First-principles data

* ordered Mg₀.₇₅Zn₀.₂₅O (space group P4/mmm, #123), -1.5% uniaxial deformation along [100]: HSE06+BSE refractive index at 589 nm including excitonic effects 1.939
* VTaO₅ (space group C2/c, #15): HISS atomic volume 14.6 Å³ per atom [observed: VTaO5 (Pnma): volume = 16.19 Å³/atom (diffraction)]
* Li2ScTlS2Se2 (space group P1), -2.25% uniaxial strain along [010], other dimensions held: HSE frequency of the lowest Γ-point optical mode (negative values denote imaginary frequencies) 64.49 cm^-1
* YScN₂ (space group Pmmn, #59), (001) in-plane biaxial strain of +1.5%: N12 E(ε) − E(0) 6.984 meV/atom, mean in-plane normal stress in the tension-positive convention 5.949 GPa
* Cd2BeSeTe2 (space group P3m1): r²SCAN hole eff. mass (directional harmonic avg.) 0.287 m0
* ordered InP₀.₈Sb₀.₂ (space group I-4, #82), lattice fixed to that of In₅As₄Sb: r²SCAN (remark: without LO-TO splitting) highest optical phonon frequency at Γ 296 cm^-1
* Ta₃Mn₃Ir₃Al₂Tl (space group Imm2, #44): r²SCAN heat of formation -0.34 eV per atom
* Ga₂AlP₂N (space group I-4m2, #119): GGA-PBEsol hole eff. mass (directional harmonic avg.) 0.259 m0, Hill-averaged shear modulus G_H 56.14 GPa, E_VRH 143.0 GPa, elastic stiffness constant C11 194.9 GPa, elastic stiffness constant C12 43.43 GPa